Computed values

When Cs2AuP [Cmcm] is calculated with SevenNet-0 (machine-learned potential) (remark: doubtful: it relaxed to a cell whose proportions differ from the given one's by over 8%; without LO-TO splitting), the highest optical phonon frequency at Γ is 307 1/cm.

We ran rVV10 on C10H24N2NiO6 [C2] (under 3 GPa) (remark: without LO-TO splitting) and found that its highest optical phonon frequency at Γ is 3459 1/cm.

When C10H8Cl2F2N2Pt [P-1] (under 0.5 GPa) is calculated with r2SCAN+D3(BJ) (remark: without LO-TO splitting), the highest optical phonon frequency at Γ is 3240 1/cm.

When ScCo2Ga2 [I4/mmm] is calculated with PET-OMat-S (machine-learned potential) (remark: without LO-TO splitting), the highest optical phonon frequency at Γ is 297 1/cm.

When Pt5Cu3 [Cmmm] is calculated with EAM (force field) (remark: without LO-TO splitting), the highest optical phonon frequency at Γ is 221 1/cm.

Experiment gives unstrained Li2CN2 (I4/mmm) a highest zone-centre phonon of 2035 cm⁻¹ (powder, diffuse-reflectance FTIR). When dilithium cyanamide [I4/mmm] (biaxial ε∥ = -0.5%, (001) plane) is calculated with DFT (PBEsol) (remark: without LO-TO splitting), the highest optical phonon frequency at Γ is 2076 1/cm.

When C12H12S4 [P21/c] (at 4 GPa) is calculated with rVV10 (remark: without LO-TO splitting), the highest optical phonon frequency at Γ is 3055 1/cm.

We ran PET-OMat-S (machine-learned potential) on Zr2SnP [P63/mmc] (remark: without LO-TO splitting) and found that its highest optical phonon frequency at Γ is 380 1/cm.

We ran HSE06 hybrid DFT on RuVCoGa [F-43m] (remark: without LO-TO splitting) and found that its highest optical phonon frequency at Γ is 236 1/cm.

We ran MACE-MPA-0 (machine-learned potential) on BaNdPt4 [F-43m] (remark: without LO-TO splitting) and found that its highest optical phonon frequency at Γ is 181 1/cm.

When Ta2W3Ti2 [R-3m] is calculated with DFT (PBEsol) (remark: without LO-TO splitting), the highest optical phonon frequency at Γ is 247 1/cm.

When ZrSi5N8 [I-4] is calculated with DFT (PBEsol) (remark: without LO-TO splitting), the highest optical phonon frequency at Γ is 962 1/cm.

We ran Tersoff (force field) on GeSi5 [P-3m1] (under uniaxial strain of -2% in the [0001] direction) (remark: without LO-TO splitting) and found that its highest optical phonon frequency at Γ is 543 1/cm.

We ran SevenNet-0 (machine-learned potential) on Zr4TiMg5 [P4/mmm] (remark: without LO-TO splitting) and found that its highest optical phonon frequency at Γ is 225 1/cm.

When Ni5Si [C2/m] is calculated with SevenNet-l3i5 (machine-learned potential) (remark: without LO-TO splitting), the highest optical phonon frequency at Γ is 299 1/cm.

We ran r2SCAN meta-GGA on Mn4Co3Ni [P4/mmm] (remark: without LO-TO splitting) and found that its highest optical phonon frequency at Γ is 315 1/cm.

We ran PET-OMAD-S+D3(BJ) (machine-learned potential) on HgSc4As4Se [R3m] (remark: without LO-TO splitting) and found that its highest optical phonon frequency at Γ is 297 1/cm.

We ran MACE-MPA-0 (machine-learned potential) on RbAlHf2O6 [P4/mmm] (remark: without LO-TO splitting) and found that its highest optical phonon frequency at Γ is 754 1/cm.

When Cr2CuN [Pmmn] is calculated with PET-OMat-S (machine-learned potential) (remark: without LO-TO splitting), the highest optical phonon frequency at Γ is 613 1/cm.

We ran DFT (PBEsol) on MgZnW2O8 [P2] (remark: without LO-TO splitting) and found that its highest optical phonon frequency at Γ is 891 1/cm.

We ran MACE-MPA-0 (machine-learned potential) on Zr4AgC2Bi [P-6m2] (remark: without LO-TO splitting) and found that its highest optical phonon frequency at Γ is 446 1/cm.

We ran PET-OMat-S (machine-learned potential) on Cd3N2 [R-3c] (remark: without LO-TO splitting) and found that its highest optical phonon frequency at Γ is 415 1/cm.

We ran PET-OMat-S (machine-learned potential) on Sr2Cu2SnSe5 [C2/m] (remark: without LO-TO splitting) and found that its highest optical phonon frequency at Γ is 188 1/cm.

We ran PET-MAD-S 1.6 (machine-learned potential) on NaLiHgTe2 [I-4m2] (remark: without LO-TO splitting) and found that its highest optical phonon frequency at Γ is 255 1/cm.

When Pb3SeTe2 [P-3m1] is calculated with r2SCAN meta-GGA (remark: without LO-TO splitting), the highest optical phonon frequency at Γ is 131 1/cm.

We ran SevenNet-0 (machine-learned potential) on caesium metaarsenite [P3121] (remark: without LO-TO splitting) and found that its highest optical phonon frequency at Γ is 757 1/cm.

We ran EAM (force field) on Ti2WCo6Ni3 [R3m] (remark: without LO-TO splitting) and found that its highest optical phonon frequency at Γ is 337 1/cm.

When Sr2Bi2O7 [C2/m] is calculated with PET-OMat-S (machine-learned potential) (remark: without LO-TO splitting), the highest optical phonon frequency at Γ is 650 1/cm.

We ran MACE-MPA-0 (machine-learned potential) on Ta8Ru3Cu5 [P4mm] (remark: without LO-TO splitting) and found that its highest optical phonon frequency at Γ is 191 1/cm.

We ran r2SCAN meta-GGA on VTaO4 [P2/c] (remark: without LO-TO splitting) and found that its highest optical phonon frequency at Γ is 815 1/cm.

We ran SevenNet-l3i5 (machine-learned potential) on Sc7BiO4Se8 [I4mm] (remark: without LO-TO splitting) and found that its highest optical phonon frequency at Γ is 589 1/cm.

When Zr2NiBiP [P63/mmc] is calculated with MACE-MPA-0 (machine-learned potential) (remark: without LO-TO splitting), the highest optical phonon frequency at Γ is 412 1/cm.